SnS2, atomically thin sheet by DFT-PBE => ionization potential 6.83 eV
MgCd2SnO4 (space group Amm2), +2% uniaxial strain along [010], other dimensions held by HSE06@PBE => computed Eg 1.30 eV
Cr2AgTe4 (space group Fd-3m), -1% biaxial strain in the (001) plane by PET-OMat-S (machine-learned potential) => strain energy per atom 1.102 meV per atom, mean in-plane normal stress in the tension-positive convention -0.624 GPa
Te3MoO12 (space group P4/m) by MACE-MPA-0 (machine-learned potential) => volume 13.4 Å³ per atom
W3S5Se, sheet, +0.75% uniaxial strain along a shortest lattice vector by GFN1-xTB (tight binding) => harmonic average of the effective mass of holes over crystal directions 0.698 mₑ, strain energy per atom 0.575 meV per atom, uniaxial membrane stress (negative in compression) 0.814 N/m
orthorhombic ZnGeN2 (space group Pna21), +1.5% uniaxial strain along [010] by DFT-PBE => volume 11.8 Å³ per atom [experiment: unstrained ZnGeN2 (Pna21): volume = 11.40 Å³/atom (diffraction)]
Hf3S4Se2 (space group Cm) by DFT (LDA) (remark: doubtful: it includes the strain energy of another functional's geometry) => ΔHf -1.57 eV/atom
IrNiO4 (space group Cmmm) by PBE+U => unit-cell parameter a 6.343 Å, b-axis length 6.563 Å, lattice constant c 3.117 Å
GaSc2N3 (space group P3m1) by DFT-PBEsol => ρ 4.197 g/cm^3, mean nearest-neighbour (NN) spacing 2.019 Å, unit-cell parameter a 3.345 Å, lattice constant c 8.234 Å, average Sc-site bond length (4 nearest neighbors) 2.075 Å
ScAl2BN4 (space group Cm) by r2SCAN+rVV10 => harmonic average of the effective mass of holes over crystal directions 0.891 mₑ
HfZrAs3Se (space group P4mm), +2% biaxial strain in the (110) plane by DFT (LDA) => electronic density of states near the Fermi level (within about 0.2 eV) 0.199 states/eV per atom, strain energy per atom 12.48 meV per atom, mean in-plane normal stress in the tension-positive convention 5.133 GPa
TlGeN2 (space group P63/mmc), at 6 GPa by DFT-PBEsol => volumetric change -8.182 %
Al2NP (space group P3m1) by DFT-r2SCAN (remark: without LO-TO splitting) => highest Γ-point phonon frequency 665 cm⁻¹
MnFeCoNi (space group Pmm2), +1.6% biaxial strain in the (001) plane by DFT-PBEsol => distance from cobalt to the furthest atom in its first coordination sphere 2.484 Å, (001) out-of-plane strain -0.820 %
GeSi3 (space group C2/m) by DFT-r2SCAN => lowest zone-center optical phonon frequency (negative if imaginary) 100.3 cm⁻¹
wurtzite BeSe by GW (G₀W₀@PBEsol) => computed Eg (direct) 5.239 eV [experiment: BeSe (zincblende, F-43m): smallest direct gap = 5.5 eV (direct gap at zone centre)]